crystal; symmetry; experiment; theory; remark; result
wolframite-type NiWO4; -; volume 10.65 Å³/atom (diffraction); B3LYP; -; cell volume per atom 11 Å³ per atom
PbB4O7; Pmn21, orthorhombic; formation enthalpy -683 kcal/mol (polycrystal, 298 K, solution calorimetry); HSEsol; -; ΔE_f -2.4 eV per atom
Ta4AlC3 MAX phase; -; -; revTPSS; the same as without the splitting, since it is a metal in revTPSS; highest phonon frequency as q → 0 including the nonanalytic term 691 cm^-1
YNi2B2C; I4/mmm; -; r²SCAN; -; cell volume per atom 11 Å³ per atom